Crystal; Space group; System; Method; Remark; Result; observed
chalcopyrite silver aluminium telluride; -; -; optB88-vdW; -; enthalpy of formation -0.36 eV atom⁻¹; -
wurtzite indium(III) nitride; P63mc, hexagonal; -; DFT-r2SCAN; -; "speed of sound for longitudinal waves 5.61 km/s; shear-wave speed 2.88 km/s; Debye temperature 383 K"; Debye temperature 660 K (298 K)
KNb3O8; Cmcm; -; revTPSS; -; theoretical bandgap 2.74 eV; band gap 3.7 eV (powder)
tetragonal diiron boride; I4/mcm, tetragonal; on the r2SCAN structure; RPA; -; cohesive energy E_coh 4.92 eV atom⁻¹; -
monoclinic Pb4(BO3)2(SO4); P21/c, monoclinic; -; DFT-r2SCAN; -; average volume per atom 14.7 Å³ per atom; volume 14.55 Å³/atom (294 K, diffraction)
orthorhombic Ni3(BO3)2 (nickel orthoborate); Pnnm, orthorhombic; on the r2SCAN structure; DFT-HSE06; on the structure from r²SCAN, of the electrons alone, at long wavelengths; "refraction index 1.90; birefringence magnitude 0.0558"; -
covellite cupric sulfide; -; -; MS2; -; "cell length a 3.777 Å; length of lattice vector c 16.303 Å"; a = 3.792, c = 16.34 Å (covellite)
BaGa4Se7; Pc; -; DFT-PBEsol; -; average volume per atom 25.9 Å³ per atom; volume 26.01 Å³/atom (93 K, diffraction)
hexagonal Ta-Fe compound TaFe2; P63/mmc, hexagonal; -; RPBE; -; "spin magnetic moment of Ta 0.14 μB; spin magnetic moment of Fe 1.74 μB"; -
cubic YB6 (yttrium hexaboride); Pm-3m, cubic; -; MS2; -; bulk modulus B0 181 GPa; bulk modulus 165.9 GPa (cubic CaB6-type, 300 K, synchrotron X-ray diffraction in diamond anvil cell)
layered LiCoO2; R-3m; -; DFT-HSE06; -; "C33 251 GPa; C44 62.8 GPa; C66 156 GPa"; -
B2 ScAl; Pm-3m, cubic; -; PBE0; -; average volume per atom 19.0 Å³ per atom; -
rock-salt magnesium sulphide; Fm-3m, cubic; -; DFT-HSE06; -; zone-center transverse-optic mode frequency ωTO 233 cm^-1; zone-centre TO phonon 251 cm⁻¹ (NaCl type)
chalcopyrite CuGaSe2; I-42d; -; DFT-r2SCAN; -; "cell length a 5.606 Å; length of lattice vector c 11.099 Å"; a = 5.618 Å
titanium tin carbide MAX phase; -; -; DFT-HSE06; -; bulk modulus B0 148 GPa; bulk modulus 152 GPa (MAX phase)
orthorhombic Ba3GeS5; Pnma, orthorhombic; -; DFT-PBEsol; -; average volume per atom 26.7 Å³ per atom; volume 27.49 Å³/atom (296 K, diffraction)
orthorhombic La2ZrS5 (lanthanum zirconium sulfide); Pnma, orthorhombic; -; PBE+D3; -; enthalpy of formation -2.12 eV atom⁻¹; -
cubic aluminium phosphide; -; on the r2SCAN structure; CAM-B3LYP; -; theoretical bandgap 5.11 eV; band gap 2.45 eV (zincblende, 298 K, indirect)
orthorhombic Ca2CuO3 (dicalcium cuprate); Immm, orthorhombic; -; revPBE; -; average volume per atom 13.2 Å³ per atom; volume 12.56 Å³/atom (diffraction)
orthorhombic YNiC2 (yttrium nickel carbide); Amm2, orthorhombic; -; DFT-r2SCAN; -; enthalpy of formation -0.43 eV atom⁻¹; -
bismuthinite (bismuth trisulfide); Pnma, orthorhombic; -; DFT-PBE; the highest of several in any direction; wavenumber of the LO mode at the zone centre 289 cm^-1; -
Sr-åkermanite (Sr2MgSi2O7); P-421m; on the r2SCAN structure; r²SCANh; -; theoretical Eg (direct) 6.40 eV; -
monoclinic Ca4PrO(BO3)3 (praseodymium calcium oxyborate); Cm, monoclinic; -; r²SCAN0; 4f levels left out; theoretical bandgap 7.17 eV; -
orthorhombic Ba2YInTe5 (barium yttrium indium telluride); Cmc21, orthorhombic; on the r2SCAN+rVV10 structure; G0W0@r²SCAN; -; theoretical bandgap 1.84 eV; band gap 1.36 eV (powder, diffuse reflectance)